Computed values

Task: estimate the AM05 result for CsVO3 (space group Pbcm) (remark: it relaxed far from the starting structure).
Answer: lattice parameter a 5.969 Å, cell parameter along the b axis 13.361 Å and length of lattice vector c 5.698 Å
In the lab, it shows a = 5.393, b = 12.249, c = 5.786 Å (diffraction, on the paper's own axes).

Q: What does r2SCAN give for CdSiP2 (space group I-42d)?
A: The lattice parameter a is 5.694 Å and the length of lattice vector c is 10.482 Å.
Measurements on it find a = 5.678, c = 10.431 Å (chalcopyrite, 298 K).

Q: What does MS2 give for cubic perovskite calcium zirconium oxide?
A: The lattice parameter a is 4.111 Å.
In the lab, CaZrO3 (Pm-3m) shows a = 4.02 Å (diffraction).

Q: What does r2SCAN give for orthorhombic SnSr2S3F2 (space group Pnma)?
A: The lattice parameter a is 5.965 Å and the cell parameter along the b axis is 18.905 Å.
In the lab, it shows a = 5.936, b = 18.842, c = 5.949 Å (diffraction, on the paper's own axes).